Computed values

1. TaMo7 (C2/m), at 4 GPa: r2SCAN V/N 15.7 A^3/atom
2. monoclinic W4Se7Te (Cm): PET-OMat-S+D3(BJ) (machine-learned potential) V/N 20.6 A^3/atom
3. tetragonal AlMoCo6 (P4/mmm): PBE V/N 11.3 A^3/atom
4. cristobalite-like BPO4, +1.5% (001) biaxial strain: r2SCAN+D3(BJ) V/N 10.5 A^3/atom; vs measured: unstrained BPO4 (I-4): volume 10.38 Å³/atom (diffraction)
5. rock salt AgCl (Fm-3m), ε_[001] = +0.8%, uniaxial: GFN1-xTB (tight binding) V/N 21.8 A^3/atom; vs measured: unstrained AgCl (Fm-3m): volume 21.33 Å³/atom (diffraction)
6. tetragonal FeSe: LDA (remark: not the ground state; doubtful) V/N 17.3 A^3/atom; vs measured: volume 19.68 Å³/atom (293 K, diffraction)
7. rhombohedral BaHfS2 (R3m): MACE-MPA-0 (machine-learned potential) V/N 30.8 A^3/atom
8. tetragonal TiWO5 (I4mm): LDA V/N 17.0 A^3/atom
9. tetragonal SrC2 (I4/mmm), +3% uniaxial strain along [001]: PET-OMat-S (machine-learned potential) V/N 19.6 A^3/atom; vs measured: unstrained SrC2 (I4/mmm): volume 19.09 Å³/atom (diffraction)
10. monoclinic Pt8GeSi7 (Cm): PBE V/N 15.6 A^3/atom
11. tetragonal FePt3 (P4/mmm), at 4.5 GPa: SevenNet-0 (machine-learned potential) V/N 14.4 A^3/atom; vs measured: FePt3 (Pm-3m) at ambient pressure: volume 14.42 Å³/atom (diffraction)
12. rhombohedral In2Ga3PSb4 (R3m), -3% (10-10) biaxial strain: WC V/N 28.7 A^3/atom
13. trigonal InGa3Te4 (P3m1), ε_[1-100] = +0.5%, uniaxial: SevenNet-l3i5+D3(BJ) (machine-learned potential) V/N 31.0 A^3/atom
14. monoclinic CuMgS2 (C2/m): PET-OMAD-S (machine-learned potential) V/N 17.0 A^3/atom
15. cubic BAs (F-43m), +1% (001) biaxial strain: SevenNet-l3i5 (machine-learned potential) V/N 14.1 A^3/atom; vs measured: unstrained BAs (F-43m): volume 13.63 Å³/atom (diffraction)
16. trigonal CaZnO2 (P3m1), -2% (0001) biaxial strain: PBEsol V/N 11.2 A^3/atom